DFT results

| formula | symmetry | system | measured | theory | result |
|---|---|---|---|---|---|
| LiAgS | F-43m, #216 | - | - | DFT-LDA | formation energy -0.6 eV per atom |
| InGa3P2Sb2 | P3m1, #156 | +1.5% isotropic strain within the (0001) plane | - | rMS-RPBEl | density of states within about 0.2 eV of the Fermi level 0.038 states/eV per atom |
| Cd4HgSe5 | R3m, #160 | - | - | MACE-MPA-0+D3(BJ) (machine-learned potential) | volume 29 Å³ per atom |
| CoSr2I6 | C2/m, #12 | - | - | M08-SO | magnetic moment 0.3 μB per atom |
| fcc palladium | - | uniaxial strain ∥ [111]: -1.6% | unstrained Pd (Fm-3m): volume = 14.75 Å³/atom (diffraction) | GFN1-xTB (tight binding) | volume 16 Å³ per atom |
| YZn3Co2 | Cmmm, #65 | - | - | HSE06 hybrid DFT | density of states within about 0.2 eV of the Fermi level 0.339 states/eV per atom; spin polarisation near the Fermi level 30.47 %; largest spin moment on one atom 1.818 μB |
| Al5C3N | P63mc, #186 | -1.5% isotropic strain within the (10-10) plane | unstrained Al5C3N (P63mc): volume = 11.22 Å³/atom (diffraction) | PET-MAD-S 1.6 (machine-learned potential) | volume 11 Å³ per atom |
| Ga5Al2As4Sb3 | R3m, #160 | -0.5% isotropic strain within the (10-10) plane | - | HISS | calculated smallest direct gap 0.625 eV; energy relative to the unstrained cell 0.600 meV/atom; mean in-plane stress, positive in tension -0.770 GPa |
| ZnLaLuSiO6 | R3, #146 | - | - | DD-r2SCANH | calculated band gap 7.3 eV |
| Ti5MoCo4 | P4/mmm, #123 | +1.5% isotropic strain within the (110) plane | - | vdW-DF-cx | calculated band gap 0.0 eV |
| KZnSb | P4/nmm, #129 | - | - | DFT-LDA | lowest optical phonon at the zone centre (negative if imaginary) 30.67 cm⁻¹ |
| Mg3ZnGe2O8 | R-3m | on the lattice of Mg3ZnSi2O8 | - | PBEsol+D3 | calculated smallest direct gap 2.830 eV |